Simulation summary

Y4Cr2NbSbO14 (space group C2/m) was studied in r2SCAN+U, where its calculated smallest valence-to-conduction band separation at the same k-point equals 1.11 eV and its calculated electronic band gap E_g with SOC included equals 0.80 eV.
Cs3Sc(PO4)2 (space group P-3m1) was studied in HSE06 hybrid DFT, where its calculated smallest valence-to-conduction band separation at the same k-point equals 6.19 eV.
Within r2SCAN meta-GGA, oxygen difluoride (OF2) (space group Aea2) is found to have a calculated smallest valence-to-conduction band separation at the same k-point of 3.52 eV.
Cs2LaReN4 (space group P2_1) was studied in r2SCAN meta-GGA, where its calculated smallest valence-to-conduction band separation at the same k-point equals 2.43 eV.
Within HSE06 hybrid DFT, alpha-BeCl2 (space group Ibam) is found to have a calculated smallest valence-to-conduction band separation at the same k-point of 8.06 eV.
AlTiO3 (space group R32) was studied in HSE06 hybrid DFT, where its calculated smallest valence-to-conduction band separation at the same k-point equals 1.23 eV.
gadolinium disilicate (Gd2Si2O7) (space group Fd-3m) was studied in HSE06 hybrid DFT, where its calculated smallest valence-to-conduction band separation at the same k-point equals 6.09 eV and its calculated electronic band gap E_g with SOC included equals 6.00 eV.
Al2GeSe (space group I-42d) was studied in HSE06 hybrid DFT, where its calculated smallest valence-to-conduction band separation at the same k-point equals 1.99 eV and its calculated electronic band gap E_g with SOC included equals 1.78 eV.
Within DFT (PBEsol), Cs2Co2PtTe6 (space group P21/c) is found to have a calculated smallest valence-to-conduction band separation at the same k-point of 0.20 eV.
Within HSE06 hybrid DFT, roquesite (copper indium disulfide) is found to have a calculated smallest valence-to-conduction band separation at the same k-point of 1.29 eV, a ρ of 4.68 g/cm^3 and a formation energy with respect to competing phases of -80 meV atom⁻¹. Measurements on it find a band gap of 1.5 eV (optical absorption and thermoreflectance) and a density of 4.75 g/cm³ (chalcopyrite).
Within HSE06 hybrid DFT, SrZn2TiTaN5 (space group Cc) is found to have a calculated smallest valence-to-conduction band separation at the same k-point of 3.74 eV, a calculated electronic band gap E_g with SOC included of 3.67 eV, a ρ of 5.86 g/cm^3 and a formation energy with respect to competing phases of 69 meV atom⁻¹.
Pb3Bi2Te6 (space group C2/m) was studied in r2SCANh, where its calculated smallest valence-to-conduction band separation at the same k-point equals 1.11 eV, its ρ equals 7.51 g/cm^3 and its formation energy with respect to competing phases equals 39 meV atom⁻¹.
ZrSn2O6 (space group Pnnm) was studied in HSE06 hybrid DFT, where its calculated smallest valence-to-conduction band separation at the same k-point equals 3.61 eV.
Cs2NaPt3RhTe6 (space group R-3m) was studied in HSE06 hybrid DFT, where its calculated smallest valence-to-conduction band separation at the same k-point equals 1.26 eV.
CaCuP3 (space group P212121) was studied in HSE06 hybrid DFT, where its calculated smallest valence-to-conduction band separation at the same k-point equals 1.74 eV.
Within r2SCAN+U, Mg2W3O8 (space group P6_3mc) is found to have a calculated smallest valence-to-conduction band separation at the same k-point of 2.80 eV.